Si4GePt3 (R3)
functional: DFT-HSE06
electronic density of states near the Fermi level (within about 0.2 eV): 0.153 states/eV per atom

CaSiSr (P42/mmc)
functional: DFT-PBEsol
stiffness matrix element C44: 12.72 GPa
Hill-averaged Poisson ratio: 0.266
polycrystalline longitudinal sound velocity: 4.741 km s⁻¹
speed of sound (shear waves, polycrystal): 2.675 km s⁻¹
elastic-constant Debye temperature TD: 276.8 K

HfTiN2O (I4mm)
functional: DFT-r2SCAN
shear modulus (VRH average): 46.02 GPa
Young's modulus (Voigt–Reuss–Hill average): 126.8 GPa
stiffness matrix element C11: 214.8 GPa
stiffness matrix element C12: 162.6 GPa
stiffness matrix element C13: 132.3 GPa

CoGa2 (P4/mmm), (110) in-plane biaxial strain of +2%
functional: DFT-PBEsol
mean atomic volume: 14.8 Å3/atom

Ge3S4Sn (Pm), (001) in-plane biaxial strain of -2.4%
functional: rVV10
strain energy per atom: 7.804 meV/atom
mean in-plane normal stress in the tension-positive convention: -2.382 GPa

AlN7Sc6 (I4/mmm)
functional: DFT-HSE06
enthalpy of formation: -1.93 eV atom⁻¹

MgCd2F6 (P-31m)
functional: PET-MAD-S 1.6+D3(BJ) (machine-learned potential)
remark: without LO-TO splitting
highest Γ-point phonon frequency: 473 cm⁻¹

Mg2OS3Zr (Cm)
functional: optPBE-vdW
remark: doubtful
electron band mass: 2.65 m_0

Heusler Co2SnTi (Fm-3m)
functional: PBEsol+SOC
total magnetic moment per atom: 0.50 μ_B/atom
measured: saturation moment per atom 0.49 μB

AgPS3 (Immm)
functional: DFT-PBEsol
enthalpy of formation: 0.00 eV atom⁻¹

CoMo3 (Pm-3n), fixed Mo3Al cell
functional: DFT (LDA)
total magnetic moment per atom: 0.35 μ_B/atom

Mo2Ta3Ti (P4/mmm)
functional: HISS+SOC
electronic density of states near the Fermi level (within about 0.2 eV): 0.721 states/eV per atom

BSe (R-3m)
functional: PBEsol on HSE06 bands with spin–orbit coupling
electron mobility averaged over all directions at 300 K: 463.3 cm2/V·s
ab-plane electron mobility μe at T = 300 K: 505.5 cm2/V·s
electron mobility (∥ c, 300 K): 379.0 cm2/V·s
basal-plane hole mobility at 300 K: 191.8 cm2/V·s

ZrTi5Sn2 (I4/mmm)
functional: DFT-PBEsol
speed of sound (shear waves, polycrystal): 2.535 km s⁻¹
elastic-constant Debye temperature TD: 323.2 K

monoclinic Ga2Se3
functional: DFT (LDA)
calculated minimum direct band gap: 1.018 eV
measured: band gap 1.98 eV (β, 300 K, electrical)

chalcopyrite N2SnZn
functional: DFT-r2SCAN
mean atomic volume: 13.5 Å3/atom

GeO4Ti (F-43m)
functional: DFT-PBEsol
average ε∞: 2.653
direction-averaged n(0): 1.629
ne − no: 0.000

AuSiSrZn2 (Fmm2)
functional: HSE12+SOC
electronic density of states near the Fermi level (within about 0.4 eV): 0.264 states/eV per atom
SrAuZn3–SrAuSi3 mixing energy (I4mm endmembers as reference): -98.27 meV/atom

AlGaIn2S4 (Cm)
functional: r²SCAN+D3(BJ)
enthalpy of formation: -0.86 eV atom⁻¹

Cs2Pd2PtSe4 (Fmmm), (010) in-plane biaxial strain of +1.5%
functional: DFT-PBEsol
mean atomic volume: 28.9 Å3/atom

AgF6Sn (P-1), +3% biaxial strain parallel to (001), zero out-of-plane strain
functional: LAK
electronic density of states near the Fermi level (within about 0.2 eV): 0.593 states/eV per atom

Au2ZnGeS4 (I-42m), on the lattice of Ag2ZnGeS4
functional: PET-MAD-S 1.6 (machine-learned potential)
lowest optical phonon frequency at Γ (imaginary shown as negative): -64.02 cm⁻¹

chalcopyrite CuInSe2 (I-42d), (110) in-plane biaxial strain of +1.6%
functional: DFT-PBEsol
strain energy per atom: 3.940 meV/atom
mean in-plane normal stress in the tension-positive convention: 1.639 GPa

AlCo2IrPt2 (P4mm)
functional: MACE-MPA-0 (machine-learned potential)
incompressibility: 227 GPa

KLiS2Zn (I-4m2)
functional: DFT-PBEsol
enthalpy of formation: -1.15 eV atom⁻¹

Cd3Zn4Se7 (R3m)
functional: DFT-HSE06
calculated minimum direct band gap: 1.717 eV

antiperovskite Ca3OSn
functional: r²SCAN+rVV10
mean atomic volume: 22.3 Å3/atom
measured: volume 22.59 Å³/atom (diffraction)

AgAlF6In2 (Fm-3m)
functional: PET-MAD-S 1.6 (machine-learned potential)
stiffness matrix element C11: 87.18 GPa
stiffness matrix element C12: 54.36 GPa
stiffness matrix element C44: -2.36 GPa
highest Γ-point phonon frequency of the simulation cell: 563.6 cm⁻¹

Ba3BeN2O (P4/mmm)
functional: DFT-r2SCAN
mean atomic volume: 20.7 Å3/atom

SeTe2Zn3 (I-4m2)
functional: DFT-PBEsol
mean atomic volume: 26.0 Å3/atom

Mg7Zn (Fm-3m)
functional: PET-MAD-S 1.6 (machine-learned potential)
lowest optical phonon frequency at Γ (imaginary shown as negative): 86.46 cm⁻¹

AuBr4K5 (C2/m)
functional: DFT-r2SCAN
calculated energy band gap: 3.78 eV